DFT results

1. monoclinic iron(II) pyrophosphate (Fe$_2$P$_2$O$_7$) (C2/m), -0.5% axial strain in the [010] direction: LDA net spin moment 0.73 μB per atom
2. Na2LiAsSe4 (I-4): HSE06 density ρ 3.552 g/cm³, mean nearest-neighbour distance 2.541 Å, length of lattice vector a 7.208 Å, unit cell dimension c 7.986 Å, mean distance between the arsenic site and the 4 closest atoms 2.319 Å
3. trigonal AlLaSi$_2$ (P$\bar{3}$m1): HISS calculated band gap 0.00 eV
4. monoclinic Ta$_2$Lu$_3$Y$_3$O$_{14}$ (C2): r²SCAN length of lattice vector a 10.42 Å, lattice constant b 7.475 Å, unit cell dimension c 7.383 Å, density ρ 7.953 g/cm³, mean nearest-neighbour distance 2.085 Å, lattice angle β of the conventional cell 90.04 deg
5. trigonal Al$_6$InBN$_8$ (P3m1): PET-OMat-S (machine-learned potential) lowest zone-center optical phonon frequency (negative if imaginary) 57.82 cm^-1
6. orthorhombic Al$_5$NiNbTa (Pmm2): LDA (remark: doubtful: it includes the strain energy of another functional's geometry) formation energy per atom -0.32 eV atom⁻¹
7. BAl4As4Sb (I-4m2): PET-OMat-S (machine-learned potential) c$_{44}$ 45.34 GPa, Poisson's ratio (Hill) 0.270, estimated Vickers hardness (empirical correlation) 5.702 GPa, longitudinal acoustic velocity (polycrystalline average) 5.508 km/s, polycrystalline transverse sound velocity 3.092 km/s, Debye temperature derived from elastic moduli 361.8 K
8. Pr2CoCrO6 (R-3): SevenNet-l3i5 (machine-learned potential) lowest zone-center optical phonon frequency (negative if imaginary) -32.58 cm^-1
9. rhombohedral SnPtHf$_6$ (R$\bar{3}$): r2SCAN-L density of states within about 0.4 eV of the Fermi energy 0.950 states/eV per atom
10. MgPt4PdSb (P4/mmm), -1.5% biaxial strain in the (001) plane: MACE-MPA-0 (machine-learned potential) mean atomic volume 17.0 Å3/atom
11. tetragonal Mn$_2$RuV (P4/mmm): r2SCAN+SOC (remark: not the ground state; doubtful) net spin moment 1.15 μB per atom
12. tetragonal Ir$_2$SrSi$_2$ (I4/mmm), +3% axial strain in the [100] direction: PET-OMAD-S (machine-learned potential) elastic strain energy 9.946 meV/atom, tension-positive uniaxial stress 6.110 GPa
13. cubic Ir$_3$Cr (Pm$\bar{3}$m), uniaxially strained by +1.5% along [111], zero transverse strain: TPSS net spin moment 0.30 μB per atom
14. tetragonal LuB$_2$C$_2$ (P4/mbm), at the lattice parameters of YB$_2$C$_2$: r²SCAN mean nearest-neighbour distance 1.751 Å, mean distance between the lutetium site and the 16 closest atoms 2.712 Å
15. trigonal AlCsAsH (P3m1), +0.8% (0001) biaxial strain: SCAN harmonic mean of the directional hole effective masses 1.069 m_0, elastic strain energy 0.854 meV/atom, mean in-plane normal stress in the tension-positive convention 0.724 GPa
16. rhombohedral Sn$_2$Pb$_3$SSe$_4$ (R3m), (0001) biaxial strain, ε$_∥$ = -4.5%, ε$_⊥$ = 0: HSE06 calculated band gap 0.00 eV
17. rhombohedral Ru$_3$SrBa$_2$O$_9$ (R$\bar{3}$m), at a pressure of 3 GPa: r²SCAN density of states within about 0.4 eV of the Fermi energy 0.580 states/eV per atom
18. trigonal ordered Hf$_{0.5}$Ti$_{0.5}$S$_2$ (P$\bar{3}$m1): r2SCAN+D3(BJ) (remark: doubtful) harmonic mean of the directional hole effective masses 2.390 m_0
19. trigonal Co$_2$Fe$_7$ (P$\bar{3}$m1): SOGGA11 density of states within about 0.2 eV of the Fermi energy 0.585 states/eV per atom, spin polarization near the Fermi level -4.92 %, largest local spin magnetic moment μ$_{spin}$ 2.622 Bohr magnetons
20. MnPtNiGa (F-43m), at 12 GPa: GGA-PBEsol density of states within about 0.2 eV of the Fermi energy 0.604 states/eV per atom, ⟨v$_F$⟩ 4.621 10⁵ m/s, spin polarization near the Fermi level -28.86 %, largest local spin magnetic moment μ$_{spin}$ 3.406 Bohr magnetons
21. hexagonal AlPd$_2$Hf (P6$_3$/mmc): r2SCAN+rVV10 density of states within about 0.2 eV of the Fermi energy 0.507 states/eV per atom
22. rhombohedral Ga$_3$In$_4$N$_6$Sb (R3m): LDA (remark: doubtful: it includes the strain energy of another functional's geometry) formation energy per atom -0.19 eV atom⁻¹
23. cubic HfAg$_3$NaTe$_4$ (P$\bar{4}$3m), +0.8% axial strain in the [001] direction: HSE06 CBM effective mass 0.95 m_0
24. orthorhombic Hg$_3$CdSe$_3$Te (Amm2): LDA (remark: doubtful: it includes the strain energy of another functional's geometry) formation energy per atom -0.25 eV atom⁻¹
25. Nb2AlN (P63/mmc), -2.4% biaxial strain in the (10-10) plane: GGA-PBEsol mean atomic volume 13.4 Å3/atom
26. CdPb3Se2Te2 (R3m): r²SCAN formation energy per atom -0.56 eV atom⁻¹
27. Ba3ScAl2O9 (P-3m1): CHGNet 0.3.0 (machine-learned potential) lowest zone-center optical phonon frequency (negative if imaginary) -136.2 cm^-1
28. hexagonal Sn$_3$Co$_2$Zr$_3$ (P$\bar{6}$2m): PET-OMat-S (machine-learned potential) lowest zone-center optical phonon frequency (negative if imaginary) 77.32 cm^-1
29. orthorhombic Au$_4$Pd$_3$ (Immm): WC (remark: doubtful: it includes the strain energy of another functional's geometry) formation energy per atom -0.06 eV atom⁻¹
30. trigonal ZnSnSSe (P3m1), (0001) biaxial strain, ε$_∥$ = +3%, ε$_⊥$ = 0: LAK CBM effective mass 0.18 m_0
31. rhombohedral caesium iodate (CsIO$_3$) (R3m), -2.4% (0001) biaxial strain: GGA-PBEsol (remark: doubtful: two programs disagree under PBEsol) calculated minimum vertical band gap 2.073 eV [experiment: unstrained CsIO3 (R3m): band gap = 4.2 eV (powder)]
32. trigonal Hf$_3$B$_2$N (P$\bar{3}$m1), +2.4% axial strain in the [0001] direction: rev-vdW-DF2 density of states within about 0.2 eV of the Fermi energy 0.349 states/eV per atom